Within hybrid DFT (HSE06), α-FeSO4 (space group Cmcm) is found to have a mean atomic volume of 11.8 A^3/atom. In experiments on FeSO4 (Pnma), the volume is 11.81 Å³/atom (293 K, diffraction).

NiMnAl2O6 (space group R3) was studied in r²SCAN+U, where its formation energy ΔE$_{cp}$ relative to the most competing phases equals 18 meV atom⁻¹.